Computed values

dibarium titanate (Fmm2, #42) by r2SCAN -> V/N 15 Å^3/atom [observed: Ba2TiO4 (P21/c): volume 17.61 Å³/atom (diffraction)]
Mo3Te2Se4 (C2/c, #15), temperature: 900, bands: hse06, carriers: electrons, doping: 19 by r²SCAN's bands fitted to HSE06's (with spin-orbit coupling) -> SOC-included HSE06 gap of the input bands 1.30 eV
KNaCu6S4 (Cm), (010) surface by r²SCAN+rVV10 -> surface energy σ 0.7 J m⁻²
strontium magnesium arsenide Sr2MgAs2 (Cmc21, #36) by HSEsol -> formation enthalpy -1.2 eV/atom
yttrium bismuth telluride Y4BiTe4 (P-3m1, #164) by r²SCAN+rVV10 -> difference between the maximum and minimum plasma frequencies 2.33 eV
Mg6BiSbN2 (Fm-3m, #225) by r²SCAN+rVV10 -> total magnetic moment per atom 0.0 μB per atom
calcium cobalt rhodium oxide CaCoRh2O5 (Cmcm, #63) by r²SCAN+U -> modulus of rigidity 65 GPa, modulus of elasticity 175 GPa
Ba3SiO (P63/mmc, #194) by a learned potential, harmonic, on a structure that the potential relaxed and DFT didn't -> MLIP-predicted lowest ω_opt(Γ) (< 0 if imaginary) -53 cm-1, maximum phonon frequency at Γ from a machine-learned interatomic potential (no NAC) 384 cm-1, minimum phonon frequency over cell-doubling q-points with a machine-learned interatomic potential (negative values denote imaginary frequencies) -28 cm-1, most negative phonon frequency (MLIP, 0 if no imaginary modes) -53 cm-1, MLIP maximum phonon frequency 384 cm-1
cesium potassium tin telluride CsKSnTe3 (P21/c, #14), temperature: 300 by Boltzmann equation in PET-MAD, on a structure that the potential relaxed and DFT didn't -> MLIP-BTE average phonon linewidth normalized by frequency at 300 K 9.14 %
Si3(BO3)4 (F-43c, #219), (531) surface by r²SCAN+rVV10 (remark: may be polar) -> surface energy σ 1.1 J m⁻²
potassium cadmium indium antimonide KCdInSb2 (Pnma, #62) by rev-vdW-DF2 -> formation enthalpy -0.3 eV/atom
magnesium tungsten molybdenum nitride Mg3W2Mo3N10 (R3m, #160), (11-20) surface by r2SCAN -> surface energy σ 3.4 J m⁻²
magnesium titanium iridium oxide MgTiIrO6 (P42nm, #102) by r²SCAN+U -> total magnetic moment per atom 0.0 μB per atom
rubidium barium bismuth oxide Rb6BaBi7O21 (R-3, #148) by r²SCAN, from the Fermi surface -> mean intraband plasma frequency 1.90 eV
zinc-blende indium monophosphide (F-43m, #216) by HSE06 -> computed minimum vertical gap between the valence and conduction bands 1.35 eV [observed: band gap 1.35 eV (sphalerite, at Γ)]
scandium gallium rhodium oxide ScGa2RhO6 (P-3m1, #164) by r2SCAN -> ρ 5.93 g/cm³, energy relative to competing phases 27 meV per atom, E_coh 5.43 eV/atom
Ge4SiS6 (Cc, #9), (201) surface by r²SCAN+rVV10 (remark: may be polar) -> surface energy σ 0.2 J m⁻²
rubidium disilicate (P-43m, #215), temperature: 300 by Boltzmann equation in the hybrid HSE06 -> κl,avg (HSE06, T = 300 K) 1.12 W/(m·K), lattice thermal conductivity along the least conductive direction at 300 K (BTE, HSE06) 1.12 W/(m·K), highest-to-lowest directional ratio of lattice thermal conductivity κl at 300 K obtained by solving the BTE with HSE06 1.00, HSE06 mean relative line width of the phonon modes at 300 K from the Peierls-Boltzmann equation 2.73 %, wave-like tunneling fraction of κL at 300 K from the Boltzmann transport equation with HSE06 14.81 %
tantalum nitride Ta3N (Immm, #71) by Meep, on r²SCAN -> wire-grid polarizer extinction ratio at 248 nm 30.1 dB, wire-grid transmission for the passed polarisation at 248 nm 46 %
yttrium copper oxide YCuO2 (P2/c, #13) by r²SCAN+U -> modulus of rigidity 47 GPa, modulus of elasticity 125 GPa
KBaSr2Ca4Nb8O24 (Pmmm) by r2SCAN -> polarised reflectance contrast ΔR at 633 nm 20 points, red-green coordinate a* minus yellow-blue coordinate b* 35
Be3AlPSe3 (Pmc21) by DD-RSH-CAM with spin-orbit coupling -> computed DD-RSH-CAM Eg(min. direct) − Eg(fundamental) 0.05 eV
Na2BiSbS4 (P-1, #2) by r2SCAN -> total magnetic moment per atom 0.0 μB per atom
ZnIn3S4 (R-3m) by r2SCAN -> total magnetic moment per atom 0.0 μB per atom
Ti4Ge2N7 (R3m, #160) by r2SCAN -> computed VBM–CBM gap 0.0 eV
NaLiZn4In2Te8 (Pm) by a photodiode's simulation (drift-diffusion, with HSE06's gap and AMSET on r²SCAN's bands) -> bandwidth (BW) as a photodiode 32.17 GHz, bandwidth-efficiency product 31.54 GHz, saturation photocurrent per unit area 6093.7 A/cm², quantum efficiency under 470 nm illumination 98 %
calcium silver telluride CaAg2Te2 (P-3m1, #164) by r²SCAN+rVV10 -> total magnetic moment per atom 0.0 μB per atom
In3Sn(PF6)3Cl2 (P1) by r²SCAN+rVV10 -> K0 16 GPa
ordered W0.5Mo0.5S2 (P-6m2, #187), temperature: 300 by r²SCAN+rVV10 -> maximum directional lattice thermal conductivity at 300 K from the Boltzmann transport equation with r2SCAN 143.46 W/(m·K), isotope-pure κph at T = 300 K, averaged over directions (BTE, r2SCAN) 121.53 W/(m·K), τ_4ph⁻¹/τ_tot⁻¹ for heat-carrying modes (r2SCAN-BTE, T = 300 K) 3.7 %, MFP below which phonons contribute 50% of κ_lat at 300 K (r²SCAN, BTE) 263.2 nm, κ_lat along the a axis at 300 K from the phonon Boltzmann equation in r2SCAN 143.46 W/(m·K), lattice thermal conductivity along the b axis at 300 K (BTE, r2SCAN) 143.46 W/(m·K)
ordered Mg0.25Hg0.75As4 (P1, #1), temperature: 600, bands: hse06, carriers: holes, doping: 19 by strained cells' levels (r²SCAN, without spin-orbit coupling) -> deformation potential constant for holes 2.5 eV
gold aluminum oxide AuAlO2 (R-3m, #166) by HSE06 -> computed VBM–CBM gap 1.7 eV
strontium cadmium oxide SrCd3O4 (R-3c, #167) by HSE06 -> computed VBM–CBM gap 1.1 eV